Computed values

We ran PBE+D3(BJ) on WMoS$_{3}$Te (space group P3m1, no. 156) ((0001) plane strained biaxially by -1.5%) and found that its calculated lowest direct bandgap is 1.049 eV.

We ran HSE06@PBE on Ta$_{2}$O$_{5}$ (space group Cmmm, no. 65) ((001) plane strained biaxially by +3%) and found that its calculated lowest direct bandgap is 4.544 eV. In the lab, unstrained Ta2O5 (Amm2) shows a band gap of 4.0 eV (powder, diffuse reflectance).

When cubic SrTiO3 (space group Pm-3m) (-1.6% uniaxial strain along [111]) is calculated with GW (G0W0@PBE), the calculated lowest direct bandgap is 3.593 eV. Experiment gives unstrained SrTiO3 (Pm-3m) a smallest direct gap of 3.74 eV (photoelectrolysis quantum efficiency).

We ran DFT-HSE06 on AlB$_{3}$As$_{4}$ (space group P$\bar{4}$3m, no. 215) and found that its calculated lowest direct bandgap is 1.514 eV.

When CsSnCl$_{2}$Br (space group P4/mmm, no. 123) ((001) plane strained biaxially by +1%) is calculated with PBEsol+D3(BJ), the calculated lowest direct bandgap is 0.565 eV. As measured, unstrained CsSnCl2Br (alloy, Pm-3m) has a band gap of 2.42 eV (diffuse reflectance).

We ran PBE0@PBE on AlBNAs (space group R3m, no. 160) and found that its calculated lowest direct bandgap is 2.002 eV.

We ran DFT-HSE06 on SiO$_{2}$ (space group C2/c, no. 15) (-4.5% uniaxial strain parallel to [010]) and found that its calculated lowest direct bandgap is 7.623 eV. As measured, unstrained SiO2 (P42/mnm) has an optical gap of 8.75 eV (single crystal, 290 K, optical absorption threshold).

We ran GW (G0W0@PBE) on InAlPAs (space group R3m) and found that its calculated lowest direct bandgap is 1.520 eV.

We ran GLLB-SC on ScGe$_{2}$SbTe$_{5}$ (space group P3m1, no. 156) and found that its calculated lowest direct bandgap is 0.712 eV.

We ran GW (G0W0@LDA) on rhombohedral CsGeCl$_{3}$ (+0.75% uniaxial strain parallel to [1$\bar{1}$00]) and found that its calculated lowest direct bandgap is 3.736 eV.

We ran HSE06@PBE on GeSi$_{2}$N$_{4}$ (space group P2$_{1}$/m, no. 11) (+2% uniaxial strain parallel to [010]) and found that its calculated lowest direct bandgap is 5.283 eV.

When BiSbS$_{3}$ (space group Pnma, no. 62) (in the unit cell of BiSbSe$_{3}$) is calculated with HSE06@PBE, the calculated lowest direct bandgap is 2.066 eV.

When Pb$_{3}$SnTe$_{4}$ (space group P4/mmm, no. 123) is calculated with PBE0, the calculated lowest direct bandgap is 1.286 eV.

When BaSrZr$_{2}$O$_{6}$ (space group Amm2, no. 38) (+3.6% equibiaxial strain in (001), other strain components zero) is calculated with DFT (LDA), the calculated lowest direct bandgap is 3.227 eV.

We ran MS2 on ZrGeO$_{4}$ (space group Pmn2$_{1}$, no. 31) and found that its calculated lowest direct bandgap is 2.231 eV.

When Ga$_{3}$AlAs$_{4}$ (space group Amm2, no. 38) (-4.5% uniaxial strain parallel to [001]) is calculated with DFT-PBE, the calculated lowest direct bandgap is 0.337 eV. Experimentally, Ga0.75Al0.25As (alloy, F-43m) has a band gap of 1.81 eV (film, 300 K, direct, reflectivity).